Simulation summary

Q: What does PBE+D3(BJ) give for monoclinic TeSe<sub>5</sub> (C2, No. 5)?
A: The shear modulus (Hill average) is 20.12 GPa, the Young's modulus (Hill average) is 49.31 GPa and the Poisson's ratio (Hill average) is 0.225.

Task: estimate the DFT-LDA result for monoclinic ScYN<sub>2</sub> (C2/m, No. 12) (remark: doubtful: it includes the strain energy of another functional's geometry).
Answer: formation energy -2.39 eV per atom

Task: estimate the r2SCAN meta-GGA result for orthorhombic Nb<sub>2</sub>TaC<sub>3</sub> (Immm, No. 71) (+2% in-plane biaxial strain, (001)-oriented (pseudocubic {110})).
Answer: density of states within about 0.4 eV of the Fermi level 0.341 states/eV per atom

Q: What does DFT-LDA give for the (11-20) surface of hexagonal Mo<sub>3</sub>CrC<sub>2</sub>N<sub>2</sub> (P-6m2, No. 187) (slab thickness = 7.1 Å) (remark: doubtful: it includes the strain energy of another functional's geometry)?
A: The surface energy is 3.35 J/m².

Q: What does DFT (PBE) give for a Tl dopant on a Cs site in tetragonal ordered Cs<sub>0.5</sub>K<sub>0.5</sub>F (P4/mmm, No. 123) (site fraction 1/8)?
A: The substitution energy is 1.69 eV.

Q: What does DFT (PBEsol) give for monoclinic YLaLu<sub>2</sub>B<sub>16</sub> (Pm, No. 6)?
A: The density is 6.213 g/cm³, the mean distance to the nearest neighbour is 1.891 Å, the lattice constant a is 7.075 Å, the lattice constant b is 4.007 Å, the lattice constant c is 7.078 Å and the β of the conventional cell is 90.73 °.

Q: What does optB88-vdW give for the (010) surface of orthorhombic Zr<sub>3</sub>CN<sub>2</sub> (Immm, No. 71) (slab thickness = 9.3 Å) (remark: doubtful: it includes the strain energy of another functional's geometry)?
A: The surface energy is 1.75 J/m².

Q: What does SevenNet-0 (machine-learned potential) give for a neutral interstitial O atom in monoclinic GaB<sub>6</sub>As (C2, No. 5) (vs. pure elements, 32 atoms/cell)?
A: The formation energy is -1.60 eV.

Task: estimate the DFT (PBE) result for the (100) surface of orthorhombic ZnSiN<sub>2</sub> (slab thickness = 10.6 Å).
Answer: ionization potential 5.51 eV

Task: estimate the DFT (PBE) result for the (010) surface of orthorhombic WCoP (Pnma, No. 62) (slab thickness = 5.6 Å).
Answer: surface energy 2.44 J/m²

Task: estimate the DFT (PBEsol) result for the (100) surface of orthorhombic NiGe (slab thickness = 10.8 Å) (remark: doubtful: it includes the strain energy of another functional's geometry).
Answer: surface energy 2.07 J/m²

Q: What does rev-vdW-DF2 give for a nanosheet of trigonal Ga<sub>2</sub>NiS<sub>4</sub> (P-3m1, No. 164) (number of layers: 2) (remark: doubtful: the smearing may have much effect on the result)?
A: The density of states within about 0.2 eV of the Fermi level is 0.367 states/eV per atom, the spin polarisation near the Fermi level is -22.67 % and the largest spin moment on one atom is 1.122 μB.

Q: What does PET-OMat-S (machine-learned potential) give for trigonal Na<sub>3</sub>As<sub>2</sub>PH<sub>18</sub> (P-3m1, No. 164)?
A: The volume is 9.5 Å³ per atom.

Q: What does r2SCAN0 give for the (11-20) surface of rhombohedral AlScO<sub>3</sub> (R3c, No. 161) (slab thickness = 5.1 Å)?
A: The calculated band gap is 6.62 eV.

Q: What does DFT (PBEsol) give for Y2Al3SnSi (Cm)?
A: The density of states within about 0.2 eV of the Fermi level is 0.300 states/eV per atom, the shear modulus (Hill average) is 54.99 GPa and the Young's modulus (Hill average) is 134.6 GPa.

Task: estimate the DFT (PBEsol) result for the (10-10) surface of hexagonal Rh<sub>2</sub>Th (P6<sub>3</sub>/mmc, No. 194) (slab thickness = 4.0 Å).
Answer: surface energy 1.69 J/m²

Q: What does DFT (PBEsol) give for a Cl dopant on an O site (site 5 of 6) in trigonal ZnCdMgO<sub>3</sub> (P3m1, No. 156) (site fraction 1/18)?
A: The lattice constant a is 3.350 Å, the lattice constant c is 16.75 Å, the mean distance from the doped site to its 4 nearest neighbours is 2.545 Å and the change in volume per atom is 3.042 %.

Q: What does DFT-LDA give for the (10-10) surface of trigonal FeMnTe<sub>2</sub> (P-3m1, No. 164) (slab thickness = 14.1 Å)?
A: The work function is 4.84 eV.

Q: What does DFT (PBEsol) give for the (11-20) surface of rhombohedral PdRuSi<sub>4</sub> (R-3m, No. 166) (slab thickness = 6.1 Å)?
A: The work function is 4.76 eV.

Task: estimate the PBE+D3(BJ) result for a Hg dopant on a Ga site (site 2 of 4) in trigonal ordered GaSe<sub>0.75</sub>S<sub>0.25</sub> (P3m1, No. 156) (site fraction 1/16) (remark: doubtful).
Answer: substitution energy 1.36 eV

Task: estimate the vdW-DF-C09 result for tetragonal Ga<sub>4</sub>Ti<sub>2</sub>Y (I4/mmm, No. 139).
Answer: density of states within about 0.4 eV of the Fermi level 0.787 states/eV per atom

Q: What does r2SCAN meta-GGA give for a neutral vacant Zn site (site 1 of 3) in trigonal ordered Mg<sub>0.5</sub>Zn<sub>0.5</sub>O (P3m1, No. 156) (36-atom host supercell)?
A: The net spin moment of the cell is 2 μB and the largest spin moment on one atom is 0.345 μB.

Q: What does r2SCAN meta-GGA give for α-CaH<sub>2</sub>?
A: The volume is 11.8 Å³ per atom.
Experimentally, it has a volume of 12.23 Å³/atom (293 K, diffraction).

Task: estimate the r2SCAN meta-GGA result for cubic ordered Al<sub>0.75</sub>Ga<sub>0.25</sub>N (P-43m, No. 215) (remark: doubtful: it includes the strain energy of another functional's geometry).
Answer: energy of mixing from GaN and AlN in the F-43m structure -0.205 meV/atom

Task: estimate the DFT (PBE) result for a nanosheet of ZnSn<sub>2</sub>O<sub>3</sub>.
Answer: lattice constant a 3.872 Å, lattice constant b 11.48 Å and height between the outermost atoms 3.016 Å

Q: What does DFT (PBEsol) give for the (0001) surface of C40 VSi<sub>2</sub> (P6<sub>4</sub>22, No. 181) (slab thickness = 8.4 Å)?
A: The work function is 4.20 eV.
Measurements on VSi2 (P6222) find a work function of 3.2 eV (298 K).

Task: estimate the PET-MAD-S 1.6 (machine-learned potential) result for a neutral vacant Ba site in monoclinic Al<sub>2</sub>SrBaAs<sub>2</sub> (Pm, No. 6) (vs. pure elements, 24 atoms/cell).
Answer: formation energy 2.71 eV

Task: estimate the HSE06@PBE result for orthorhombic AgNO<sub>2</sub> (Imm2, No. 44).
Answer: calculated band gap 2.77 eV

Q: What does r2SCAN meta-GGA give for the (010) surface of orthorhombic Fe<sub>2</sub>TiZrH<sub>2</sub> (Amm2, No. 38) (slab thickness = 6.0 Å) (remark: doubtful: it includes the strain energy of another functional's geometry)?
A: The surface energy is 1.43 J/m².

Task: estimate the DFT (PBE) result for a neutral Ta-on-Li antisite in NaLiTa2O6 (R3) (40-atom cell, from the pure elements).
Answer: formation energy 4.12 eV

Task: estimate the DFT (PBE) result for Sn2GeSeTe2 (P3m1).
Answer: formation energy -0.25 eV per atom

Q: What does r2SCAN meta-GGA give for the (100) surface of B11 TiAg (P4/nmm) (7.2 Å film) (remark: doubtful: it includes the strain energy of another functional's geometry)?
A: The surface energy is 1.79 J/m².